First-principles data

We ran LDA on HgBa (Pm-3m, #221) and found that its volume is 33.0 Å³ per atom.

When PdSrTe (I4₁md, #109) is calculated with PET-OMAD-S (machine-learned potential), the volume is 26.5 Å³ per atom.

When VNbBr₆ (I4/mmm, #139) is calculated with PBEsol, the volume is 32.7 Å³ per atom.

We ran TPSS on Zn₂Cu₂CaB (P4/mmm, #123) and found that its volume is 15.0 Å³ per atom.

When Ca₃GeN₃ (R-3, #148) is calculated with PBEsol, the volume is 15.9 Å³ per atom.

We ran PBEsol on ZnSiO₃ (Pm-3m, #221) and found that its volume is 8.6 Å³ per atom. When ZnSiO3 (C2/c) is measured, the volume is 11.05 Å³/atom (diffraction).

When InMg₂SbN₄ (Pmn2₁, #31) is calculated with SevenNet-0 (machine-learned potential), the volume is 14.5 Å³ per atom.

When Co₄IrNb (F-43m, #216) is calculated with r2SCAN, the volume is 12.4 Å³ per atom.

We ran PBEsol on InB₄P₃As₂ (I-4m2, #119) and found that its volume is 15.3 Å³ per atom.

We ran PBEsol on In₂ZnRh₂La (Cccm, #66) and found that its volume is 19.8 Å³ per atom.

We ran PET-OMAD-S (machine-learned potential) on Zn₄Hg₂S₃Se₃ (P3m1, #156) and found that its volume is 22.7 Å³ per atom.

When ScCa₂Se₃ (Immm, #71) is calculated with PBEsol, the volume is 23.0 Å³ per atom.

When Y2ScAg (P4mm) is calculated with OFR2, the volume is 25.9 Å³ per atom.

When Sc₂OS₂ (Cmc2₁, #36) is calculated with rVV10, the volume is 16.7 Å³ per atom.

When L12 Ir₃Ta (at 8 GPa) is calculated with HISS, the volume is 14.2 Å³ per atom. In the lab, Ir3Ta (Pm-3m) at ambient pressure shows a volume of 14.70 Å³/atom (diffraction).

We ran HSE06 on Cs2FeCdC6N6 (Fm-3m) (at 2 GPa) and found that its volume is 18.9 Å³ per atom.